| Formula | Symmetry | System | experimental value | Functional | Remark | Result |
|---|---|---|---|---|---|---|
| ordered Ge0.375Sn0.625 | #8 | - | - | PET-MAD-S 1.6 (machine-learned potential) | - | average volume per atom 32 Å³ per atom |
| BaSrTiSnO6 | #216 | - | - | GGA-PBEsol | - | theoretical density 6.248 g/cm³; mean nearest-neighbor separation 2.147 angstrom; unit-cell parameter a 8.032 angstrom; average nearest-neighbor distance around Ba (CN = 12) 2.840 angstrom; average nearest-neighbor distance around Sr (CN = 12) 2.840 angstrom |
| α-cristobalite SiO2(100) surface | #92 | 7.6 Å film | SiO2 (phase not stated): mean surface energy 0.307 J/m² (silica) | LDA | doubtful: it includes the strain energy of another functional's geometry | surface energy per unit area 0.4 J m⁻² |
| GaAl2N3(11-20) surface | #164 | 8.7 Å film | - | PET-OMAD-S (machine-learned potential) | - | surface energy per unit area 2.7 J m⁻² |
| Zn3SSe2(11-20) surface | #156 | 4.0 Å film | - | GGA-PBEsol | - | electron affinity χ 3.2 eV |
| Al2AsN(010) surface | #8 | 7.1 Å film | - | LDA | - | VBM depth below vacuum 4.5 eV |
| ferroelectric LiNbO3 | #161 | - | formation enthalpy -1342 kJ/mol (rhombohedral, powder, 298 K, oxide melt solution calorimetry with thermochemical cycle) | r²SCAN | - | enthalpy of formation -2.8 eV/atom |
| Nb5V2 | #12 | - | - | GGA-PBEsol | without LO-TO splitting | top zone-centre optical mode 222 1/cm |
| HfSnS4 | #12 | - | - | PBE+D3(BJ) | - | mean spacing of neighbouring layers 5.801 angstrom |
| Nb2CN | Pmmn | neutral C interstitial, 32-atom cell, from the pure elements | - | GGA-PBEsol | - | formation energy E_f 4.3 eV |
| ordered Sc0.8In0.2N | #139 | - | - | GGA-PBE | - | unit-cell parameter a 3.218 angstrom; cell parameter along the c axis 22.90 angstrom |
| BiSbP2O8 | #6 | - | - | LDA | - | average volume per atom 13 Å³ per atom |